First-principles data

According to PBEsol with the coupling to phonons, BaCd$_2$ in Imma, orthorhombic has a Sommerfeld coefficient of 3.89 mJ/(mol K²).
According to r2SCAN+rVV10, KAg$_2$P in P4/nmm, tetragonal has a static dielectric constant of 10.5.
According to r²SCAN, Y3S4 in Pm-3m has a cell volume per atom of 23.6 Å3/atom.
At the r²SCAN level, half-Heusler ScAuSn in F-43m shows a theoretical density of 8.87 g/cm³ and a cohesive energy of 4.42 eV/atom.
According to r²SCAN, 3R-Ta$_2$CS$_2$ has a smallest principal plasma frequency ħω_p of 1.57 eV, a solar absorptivity of a planar surface of 51 %, a plasmonic FOM (−Re ε/Im ε) at 633 nm of 0.00, a power reflection coefficient at 633 nm of 22 % and a T$_{vis}$ (daylight, 10 nm thick film) of 59 %.
At the r²SCAN level, MgHgSn in P4mm shows a total magnetic moment per atom of 0.00 Bohr magnetons per atom.
At the r2SCAN+rVV10 level, Ba$_2$MgCl$_6$ in Fm$\bar{3}$m, cubic shows an enthalpy of formation of -2.71 eV/atom.
According to optB86b-vdW, SnI2 in Pmmn has a cell volume per atom of 41.2 Å3/atom.
According to r2SCAN+rVV10, NaBiS$_2$ in Cccm, orthorhombic has an electron density-of-states effective mass of 0.46 m_0, a lightest principal electron mass of 0.17 m_0, an effective electron mass m$_n$* in the direction of largest mass of 2.37 m_0, an energy of the next band above the CBM at the same k-point, relative to the CBM of 0.20 eV, a DOS effective mass m$_d$* for holes of 0.56 m_0 and a lowest hole effective mass in any crystal direction of 0.16 m_0.
According to a calculation of masses (PBEsol's bands fitted to HSE06's, with spin-orbit coupling), AgZn$_2$GaTe$_4$ in I$\bar{4}$2m, tetragonal (carriers: electrons) has a minimum same-k energy spacing from the lowest conduction band to the next near the conduction band minimum in HSE06 of 1.04 eV.
According to GGA-PBEsol, Zr$_2$Re$_{12}$P$_7$ in P$\bar{6}$, hexagonal has an enthalpy of formation of -0.33 eV/atom.
According to phonons alone in r2SCAN, at 300 K, SrZn$_2$Si$_2$ in I4/mmm, tetragonal has an electron MFP at room temperature from r²SCAN of 11.8 nm.
At the r²SCAN level, KCu$_2$S$_2$ in Pnnm, orthorhombic shows an energy width ΔE of the transparent range above the lowest plasmon resonance of 0.10 eV, a spectral width of the hyperbolic region of 0.65 eV, a chroma C* of 8, a CIELAB L* of 50, a redness (a*) of -6 and a CIELAB b* of 5.
According to r²SCAN, L12 Mg3In in Pm-3m has a resistivity ρ at 300 K of 6.2 uOhm cm.
At the r2SCAN+rVV10 level, TaTeS in P3m1 shows a theoretical density of 8.15 g/cm³, a decomposition energy ΔE$_d$ (compound minus competing phases) of 100 meV per atom, a cohesive energy of 5.39 eV/atom and a density of states at the Fermi level of 0.67 per eV per atom.
At the r²SCAN level, Cu2IBr in P-4m2 (temperature: 300, carriers: holes, doping: 19) shows an AMSET hole mobility along the second-best axis at room temperature of 13 cm²/(V s), a Fröhlich scattering fraction for holes in the impurity-free crystal at room temperature of 93 %, an AMSET-calculated mobility at room temperature for a hole concentration of 10¹⁹ cm⁻³ of 19 cm²/(V s), an AMSET-predicted p-type electrical conductivity at a carrier density of 10¹⁹ cm⁻³ and T = 300 K of 30 S/cm, a peak p-type ZT at room temperature with an assumed lattice thermal conductivity of 0.32 and a deformation potential E$_{def}$ of the valence band of 2.9 eV.
According to r²SCAN, Ra$_2$BiNbO$_6$ in R$\bar{3}$, rhombohedral has an electron density-of-states effective mass of 2.57 m_0, a lightest principal electron mass of 1.13 m_0, an effective electron mass m$_n$* in the direction of largest mass of 1.19 m_0, an energy of the next band above the CBM at the same k-point, relative to the CBM of 0.16 eV, a DOS effective mass m$_d$* for holes of 0.91 m_0 and a lowest hole effective mass in any crystal direction of 0.38 m_0.
At the r²SCAN level, TaRu3C in Pm-3m shows a cell volume per atom of 13.1 Å3/atom.
At the HSE06 level, CeThPt$_2$Sn$_2$ in P$\bar{4}$m2, tetragonal shows a calculated bandgap energy of 0.78 eV.
At the r²SCAN level, KMgScTe$_3$ in Cmcm, orthorhombic shows a static dielectric constant of 16.0.
According to r²SCAN, PbZn$_{17}$Sn$_2$S$_{17}$ in P3m1, trigonal (wavelength: 555, thickness: 200) has a CIELAB b* of -3, a chroma C* of 5, a solar absorptivity of a planar surface of 76 %, a T$_{vis}$ (daylight, 200 nm thick film) of 8 %, a spectral width of the hyperbolic region of 0.49 eV and a reflectance difference between polarizations at 555 nm of 13 points.
At the DD-r2SCANH with spin-orbit coupling level, Ruddlesden-Popper Sr$_2$TiO$_4$ in I4/mmm, tetragonal shows a calculated bandgap energy of 4.31 eV. In experiments on it, the band gap is 3.25 eV (powder, photoelectrochemical photocurrent spectrum).
According to time-dependent r2SCAN, NiRhIr$_6$ in Fm$\bar{3}$m, cubic has an energy loss at the strongest EEL peak by time-dependent density functional theory of 34.3 eV.
At the HSE06+D3 level, stibioclaudetite (SbAsO$_3$) shows an optical permittivity ε$_{opt}$ of 4.11, a wavenumber of the lowest optical phonon at the Γ point of 29 cm-1, a highest Γ-point phonon frequency including LO–TO splitting of 843 cm-1 and a birefringence in the layer plane of 0.194.
At the r²SCAN level, K2Te3 in Pnma shows a cell volume per atom of 38.3 Å3/atom. Measurements on it find a volume of 37.70 Å³/atom (diffraction).
At the r2SCAN+rVV10 level, TlPaOBr$_4$ in C2/m, monoclinic shows an ω$_{max}$(Γ) without LO-TO splitting of 425 cm-1, a position of the strongest Raman peak between 120 and 400 cm⁻¹ of 193 cm-1, an absolute Raman efficiency of the dominant line in the 120–400 cm⁻¹ window of 597.7 10⁻⁹ per cm and steradian, a total Raman dS/dΩ (non-LO modes, 120–400 cm⁻¹) of 599.6 10⁻⁹ per cm and steradian and an area of the most intense Raman band in the 120–400 cm⁻¹ range as a percentage of the full-spectrum area of 36 %.
At the r²SCAN level, Al$_2$O$_3$ in Pbcn, orthorhombic (temperature: 300) shows a max. principal κ$_L$ (300 K, BTE, r2SCAN) of 23.41 W/m-K, a mean fractional phonon linewidth ⟨Γ/ω⟩ at room temperature from r²SCAN of 0.9 %, a τ$_{4ph}$⁻¹/τ$_{tot}$⁻¹ for heat-carrying modes (r2SCAN-BTE, T = 300 K) of 3 % and a phonon MFP at 50% of cumulative κ$_L$ at room temperature from the Boltzmann transport equation with r2SCAN of 30.4 nm.
At the HSE06 level, Rb2CoH5 in Cmcm shows a calculated bandgap energy of 3.40 eV.
At the r²SCAN level, Sc$_3$Ir$_3$SnP$_2$ in P$\bar{6}$2m, hexagonal shows a calculated bandgap energy of 0.00 eV.
At the GGA-PBEsol level, Mg4Hf3TiRh8 in Pm-3m shows an enthalpy of formation of -0.80 eV/atom.
At the r2SCAN+rVV10 level, LiLu$_2$CuTe$_4$ in P2$_1$/m, monoclinic shows an enthalpy of formation of -1.20 eV/atom.
According to r2SCAN+rVV10, averaged at 300 K, Mg$_2$InTe$_2$I$_3$ in P3m1, trigonal has an avg. m$_h$* of 1.54 m_0.